With HSE06, we obtain for the neutral point defect V_Pt in BaPtSi3 (I4mm, No. 107) (25-atom cell) a density of states within about 0.4 eV of the Fermi level of 0.262 states/eV per atom.
With OFR2, we obtain for Ir2PdSn4 (R-3m, No. 166) a density of states within about 0.4 eV of the Fermi level of 0.430 states/eV per atom.
Calculations on the point defect Au_Ru in Nb6MoRu (I4/mmm, No. 139) (1 in 4) with PBEsol yield a density of states within about 0.4 eV of the Fermi level of 0.741 states/eV per atom.
With BEEF-vdW, we obtain for the point defect S_P in skutterudite YRu4P12 (1 in 24) a density of states within about 0.4 eV of the Fermi level of 0.155 states/eV per atom.
With PBEsol, we obtain for the point defect Zr_Ta (site 1 of 2) in TaWMoP3 (P-6m2, No. 187) (1 in 6) a density of states within about 0.4 eV of the Fermi level of 0.410 states/eV per atom.
Calculations on Co2FeSi (Fm-3m, No. 225) with r²SCAN yield a density of states within about 0.4 eV of the Fermi level of 0.311 states/eV per atom, a spin polarisation near the Fermi level of -11.02 % and a largest spin moment on one atom of 3.124 μB. Experimentally, it has an ordered moment of 2.6 μB (L2_1 full Heusler, for Fe, 300 K, XMCD at L2).
With PBEsol, we obtain for Fe2Ir9Rh (P4/mmm, No. 123) a density of states within about 0.4 eV of the Fermi level of 1.133 states/eV per atom, a spin polarisation near the Fermi level of 5.20 % and a largest spin moment on one atom of 1.003 μB.
Calculations on the neutral point defect Rh_Ni in RhPtNi2Ge2 (P4mm, No. 99) (24-atom cell) with MS2 yield a density of states within about 0.4 eV of the Fermi level of 0.525 states/eV per atom.
Calculations on Cr6PdRh (Pm-3, No. 200) with r²SCAN yield a density of states within about 0.4 eV of the Fermi level of 1.251 states/eV per atom.
With rSCAN, we obtain for hexagonal niobium diboride a density of states within about 0.4 eV of the Fermi level of 0.337 states/eV per atom.
Calculations on Pd3Al (P4/mbm, No. 127) with MS-B86bl yield a density of states within about 0.4 eV of the Fermi level of 0.591 states/eV per atom.
Calculations on Pd substituting for Rh in Hf2RuRh (Fm-3m) (1 in 8) with MS-PBEl yield a density of states within about 0.4 eV of the Fermi level of 0.711 states/eV per atom.
With PBEsol, we obtain for TaNb2MoCo8 (Cm, No. 8) a density of states within about 0.4 eV of the Fermi level of 1.484 states/eV per atom, a spin polarisation near the Fermi level of -4.25 % and a largest spin moment on one atom of 0.203 μB.
With PBEsol, we obtain for the neutral point defect V_Cu in FePtCu (Imm2, No. 44) (27-atom cell) a density of states within about 0.4 eV of the Fermi level of 0.641 states/eV per atom, a spin polarisation near the Fermi level of -44.59 %, a net spin moment of the cell of 29.33 μB and a largest spin moment on one atom of 2.972 μB.
With HSE06, we obtain for the neutral point defect V_Sn (next to 2 Mg and 10 Sn) in MgSn5 (P-62m, No. 189) (36-atom cell) (remark: doubtful) a density of states within about 0.4 eV of the Fermi level of 0.444 states/eV per atom.
Calculations on the point defect Mo_Ta (site 1 of 2) in TiTa2NbC4 (P4mm, No. 99) (1 in 8) with r²SCAN yield a density of states within about 0.4 eV of the Fermi level of 0.311 states/eV per atom.